r²SCAN run on KNa2CuO2 (potassium sodium copper oxide) in Pnnm finished: net magnetization = 0.00 μB per atom
r2SCAN+U run on Co2SrTeO6 in R3 finished: heat of formation = -1.70 eV atom⁻¹
r²SCAN run on KCuF4 (potassium copper fluoride) in P4/mbm finished: heat of formation = -2.19 eV atom⁻¹
r²SCAN run on AgNiCl3 (silver nickel chloride) in R-3 finished: heat of formation = -0.87 eV atom⁻¹
PBE0 run on KSeF5 in I4mm finished: calculated band gap Eg = 7.62 eV
r²SCAN run on CsMnFeS3 (cesium manganese iron sulfide) in C2221 finished: theoretical density = 3.50 g/cm3, formation energy ΔEcp relative to the most competing phases = 26 meV/atom, cohesive energy = 3.98 eV atom⁻¹
r²SCAN run on BaIn2Te4 (barium indium telluride) in I-42d finished: theoretical density = 5.14 g/cm3, formation energy ΔEcp relative to the most competing phases = 94 meV/atom, cohesive energy = 3.16 eV atom⁻¹
r²SCAN run on MgVO3 (magnesium vanadium oxide) in R3c finished: V/N = 9.8 Å3/atom [lab value: MgVO3 (Cmmm): volume 13.88 Å³/atom (diffraction)]
r²SCAN run on Zn2InAlO5 (zinc indium aluminum oxide) in P63mc finished: theoretical density = 5.75 g/cm3, formation energy ΔEcp relative to the most competing phases = 42 meV/atom, cohesive energy = 4.72 eV atom⁻¹
HSEsol run on CsNa2Zn3Sb3 in P-6m2 finished: heat of formation = -0.37 eV atom⁻¹
r²SCAN run on SrMn2As2 (strontium manganese arsenide) in I4/mmm finished: V/N = 21.8 Å3/atom
r2SCAN+rVV10 run on Rb2Se3 (rubidium selenide) in Cmc21 finished: theoretical density = 4.10 g/cm3, formation energy ΔEcp relative to the most competing phases = -47 meV/atom, cohesive energy = 2.92 eV atom⁻¹
G₀W₀@r2SCAN run on KBaBr3 (potassium barium bromide) in R-3 finished: minimum direct band gap Eg (G0W0 on r2SCAN) = 7.34 eV, energy difference between the lowest direct and fundamental quasiparticle gaps (G₀W₀, r²SCAN starting point) = 0.00 eV
HSE06 run on Fe5Se6 (iron selenide) in Pmm2 finished: calculated smallest direct gap = 1.05 eV
DD-r2SCANH with spin-orbit coupling run on Cs2BaOsO6 (cesium barium osmium oxide) in Fm-3m finished: calculated band gap Eg = 3.08 eV
r²SCAN run on Cu3FePdO8 in R3m finished: net magnetization = 0.08 μB per atom
r²SCAN run on Cs2BiGaBr6 (cesium bismuth gallium bromide) in Fm-3m finished: theoretical density = 4.41 g/cm3, formation energy ΔEcp relative to the most competing phases = 71 meV/atom, cohesive energy = 2.77 eV atom⁻¹
a learned potential run on Mn4Ge (manganese germanide) in I4/m finished: energy difference E(lowest other structure found) − E(crystal) with both relaxed by an ML potential instead of DFT = -29 meV/atom
r²SCAN run on distrontium iridium tetroxide (Sr2IrO4) in I4/mmm finished: highest magnetic moment on any atom = 0.42 μ_B, magnetisation μ0M = 0.11 T, abs(P(EF)) = 65 %, E(lowest non-FM order) − E(FM) = 0.0 meV per magnetic atom [lab value: Sr2IrO4 (K2NiF4 type): saturation moment per atom 0.02 μB (in a saturating field, weak ferromagnetism of canted antiferromagnet, isothermal magnetisation); Sr2IrO4 (single-layer Ruddlesden-Popper, tetragonal, I41/acd): ordered moment 0.29 μB (for Ir, neutron powder diffraction)]
r2SCAN+rVV10 run on AgMnCl3 (silver manganese chloride) in R32 finished: net magnetization = 0.00 μB per atom
r²SCAN run on La3HfGe2As3 in P63/mcm finished: calculated band gap Eg = 0.00 eV
HSEsol run on NaAu3Te2 (sodium gold telluride) in P-3m1 finished: calculated band gap Eg = 0.90 eV
r²SCAN run on Fe-Ru compound FeRu3 in P63/mmc finished: theoretical density = 11.38 g/cm3, formation energy ΔEcp relative to the most competing phases = 102 meV/atom, cohesive energy = 5.79 eV atom⁻¹, electronic density of states at the Fermi level N(EF) = 0.71 per eV per atom
r²SCAN run on half-Heusler PdYSb finished: decomposition energy for release of solid Sb = 1.87 eV per Sb atom, mass fraction released as Sb in the first step = 28.8 %